Simulation summary

Crystal & Space group & System & measured & Theory & Remark & Result \\
\hline
hcp Cd & - & +1.5% biaxial strain in the (10-10) plane & - & DFT-r2SCAN & doubtful & average DOS within approximately ±0.2 eV of the Fermi level 0.227 states/eV per atom; strain energy per atom 2.695 meV per atom \\
T2-Al2C2Mg & - & -1% uniaxial strain along [11-20] & unstrained Al2C2Mg (P-3m1): volume = 11.49 Å³/atom (298 K, diffraction) & DFT-PBEsol & - & V/N 11.3 Å^3/atom \\
AgMo3 & No. 221 & - & - & PET-OMAD-S (machine-learned potential) & without LO-TO splitting & highest-frequency Γ mode without LO–TO splitting 237 1/cm \\
cubic InP & No. 216 & - & volume = 25.27 Å³/atom (diffraction) & DFT (LDA) & - & V/N 24.9 Å^3/atom \\
rock-salt CZr & No. 225 & at 3 GPa & CZr (Fm-3m) at ambient pressure: longitudinal speed of sound = 8.24 km/s (298 K), Debye temperature = 700 K (from elastic constants, per gram-atom basis, average or preferred value); CZr (cubic, Fm-3m) at ambient pressure: Poisson's ratio = 0.196 (polycrystal, 293 K); CZr (rock salt, Fm-3m) at ambient pressure: C44 = 159.3 GPa (single crystal) & DFT-PBEsol & - & elastic constant C44 158.1 GPa; Poisson's ratio (Voigt–Reuss–Hill average) 0.213; longitudinal wave velocity of the polycrystalline aggregate 8.430 km s⁻¹; S-wave velocity of the polycrystalline material 5.090 km s⁻¹; θD from elastic constants 720.2 K \\
NaSe2Y & No. 166 & -0.8% biaxial strain in the (0001) plane & - & DFT-PBEsol & - & elastic constant C33 60.95 GPa; elastic constant C44 23.95 GPa; strain energy per atom 1.072 meV per atom; average in-plane normal stress (+ tensile, − compressive) -0.804 GPa; Poisson's ratio (Voigt–Reuss–Hill average) 0.241; longitudinal wave velocity of the polycrystalline aggregate 4.184 km s⁻¹ \\
SSn & No. 131 & - & - & DFT-PBEsol & - & average DOS within approximately ±0.2 eV of the Fermi level 0.490 states/eV per atom; ⟨vF⟩ 5.078 10⁵ m/s \\
CdS & No. 194 & - & CdS (F-43m): volume = 24.81 Å³/atom (diffraction) & DFT-r2SCAN & - & V/N 20.5 Å^3/atom \\